InGaOs (space group I4mm) / r²SCAN / volume: 16.4 Å³/atom
Ag3Lu2Ba (space group P4/mmm) / r2SCAN+SOC / volume: 25.2 Å³/atom
ordered MgS0.25Se0.75 (space group Pm-3m) / r²SCAN / volume: 19.7 Å³/atom
Ga2Al2PAs3 (space group Fmm2), +0.75% biaxial strain in the (001) plane / r²SCAN / volume: 22.4 Å³/atom
In7PAs6 (space group R3m), +1% [11-20] uniaxial strain / r²SCAN / volume: 28.2 Å³/atom
ScGa2AlN4 (space group Cmmm) / HSE / volume: 9.6 Å³/atom
Ga2HgSe2Te2 (space group C2) / PET-OMat-S (machine-learned potential) / volume: 30.5 Å³/atom
PbRbH2 (space group C2) / N12-SX / volume: 30.4 Å³/atom
ordered Rb0.5K0.5LiTe (space group P4mm) / WC / volume: 30.6 Å³/atom
h-BN, +1.2% (0001) biaxial strain / GFN1-xTB (tight binding) / volume: 9.5 Å³/atom [experiment: unstrained BN (P63/mmc): volume 9.04 Å³/atom (diffraction)]
GaN (space group R3m) / GFN1-xTB (tight binding) / volume: 12.9 Å³/atom [experiment: GaN (P63mc): volume 11.52 Å³/atom (diffraction)]
InCsSe2 (space group C2/c) / GGA-PBEsol / volume: 36.6 Å³/atom